Calculated properties

potassium zinc arsenide K4ZnAs2 [R-3m, rhombohedral], at 0.5 gigapascals
functional: r2SCAN
volume strain εV: -2.781 %

zinc-blende BeSe [F-43m]
functional: GW (G0W0 from PBE)
calculated band gap: 3.72 eV
observed: band gap = 4.2 eV

CrB-type NbB [Cmcm, orthorhombic]
functional: PBEsol
d_max from B to its first coordination shell: 1.877 Å

sodium zinc arsenide NaZnAs [P4/nmm, tetragonal]
functional: PET-OMAD-S (machine-learned potential)
volume per atom: 20.0 A^3/atom

Nb-Ru-Al compound NbRu3Al2 [P-3m1, trigonal]
functional: PBEsol
a: 4.303 Å
c lattice constant: 5.229 Å
mass density: 8.912 g cm⁻³
⟨dNN⟩: 2.595 Å

beryllium zinc sulfide BeZnS2 [P-4m2, tetragonal]
functional: MACE-MPA-0 (machine-learned potential)
formation enthalpy: -0.91 eV per atom

α-MoB2 [P6/mmm, hexagonal]
functional: PBEsol
mass density: 7.546 g cm⁻³
⟨dNN⟩: 1.959 Å
a: 3.017 Å
c lattice constant: 3.282 Å
mean Mo-site bond distance (CN = 12): 2.393 Å
observed: density = 7.78 g/cm³ (AlB2 type, X-ray density), a = 3.039, c = 3.055 Å (C32 (AlB2 type))

hcp Re [P63/mmc], +3% biaxial strain in the (10-10) plane
functional: PBEsol
remark: doubtful
average band velocity magnitude at EF: 4.994 10⁵ m/s

CsCl-type RbBr, lattice fixed to that of CsBr
functional: GW (G0W0 from PBE)
calculated band gap: 6.08 eV
observed: unstrained RbBr (Fm-3m): band gap = 7.2 eV

Ta-Mo compound TaMo [Pm-3m, cubic]
functional: PBEsol
DOS near EF (about ±0.2 eV): 0.583 states/eV per atom
G_Hill: 90.65 GPa
VRH Young's modulus: 242.5 GPa
C11: 414.2 GPa
C12: 166.0 GPa
C44: 73.32 GPa

RbN3 [P4/mmm], at 8 GPa
functional: SCAN
remark: doubtful
directional harmonic mean hole mass ⟨1/mh*⟩⁻¹: 1.659 m0

GaAl2BN4 [I-42m, tetragonal]
functional: HSE06@PBE
calculated Eg^dir: 4.346 eV

rock salt NaCl, at 6 gigapascals
functional: PET-OMat-S (machine-learned potential)
remark: doubtful
orientation-averaged phonon thermal conductivity at 300 K: 12.26 W/m-K
average κL at 300 K (isotopically pure): 12.54 W/m-K
observed: NaCl (rocksalt, Fm-3m) at ambient pressure: thermal conductivity = 6.5 W/(m K) (300 K)

Li-Rh-In compound Li2RhIn [F-43m, cubic]
functional: PBEsol
DOS near EF (about ±0.2 eV): 0.353 states/eV per atom
average band velocity magnitude at EF: 7.587 10⁵ m/s
G_Hill: 27.51 GPa
VRH Young's modulus: 74.07 GPa
C11: 94.72 GPa
C12: 72.88 GPa

α-GaN, -1.5% (0001) biaxial strain
functional: PBEsol
remark: doubtful
mean biaxial stress (tension positive): -6.704 GPa

rock salt KI
functional: GLLB-SC
calculated band gap: 7.35 eV
observed: band gap = 6.0 eV (rocksalt)